Task: estimate the HSE06 hybrid DFT result for a (110)-oriented Rh₂CoAl surface in Fm3̄m, #225 (4.2 Å slab) (remark: doubtful: it includes the strain energy of another functional's geometry).
Answer: surface formation energy 2.10 J/m2

Q: What does SCAN+rVV10 give for a germanium-on-gallium substitution (site 5 of 5) in Ga₅AlAsSb₅ in Pm, #6 (sublattice concentration 1/20) (remark: doubtful: it includes the strain energy of another functional's geometry)?
A: The substitutional energy is 0.88 eV.

Q: What does HISS give for a (112̄0)-oriented ZnSe surface in R3m, #160 (8.0 Å slab)?
A: The calculated minimum direct energy gap is 3.431 eV.
Measurements on bulk ZnSe (F-43m) find a band gap of 2.7 eV (bulk).

Task: estimate the PET-OMAD-S (machine-learned potential) result for a neutral vacant tellurium site in a sheet of ZrSeTe (36-atom supercell, elemental reference states).
Answer: defect formation energy 1.77 eV

Task: estimate the HSE06 hybrid DFT result for zinc-blende BP in F4̄3m, #216.
Answer: volume per atom 11.5 Å³ per atom
When BP (F-43m) is measured, the volume is 11.77 Å³/atom (diffraction).

Q: What does DFT (PBEsol) give for a (101)-oriented Ruddlesden-Popper Sr₃Fe₂O₆ surface in I4/mmm, #139 (11.2 Å slab) (remark: not the ground state)?
A: The surface formation energy is 0.80 J/m2.

Task: estimate the r2SCAN meta-GGA result for a neutral iron-on-silicon antisite in ZrFe₁₀Si₂ in C2/m, #12 (periodic cell with 26 atoms).
Answer: N(E) within ~0.4 eV of EF 0.554 states/eV per atom, spin polarisation in the vicinity of the Fermi level -23.35 %, net spin magnetic moment per cell 50 Bohr magnetons and max. atomic spin moment ms 2.880 Bohr magnetons

Task: estimate the HSE12 result for a (010)-oriented CrIr₅ surface in Cmmm, #65 (11.4 Å slab).
Answer: calculated band gap 0.00 eV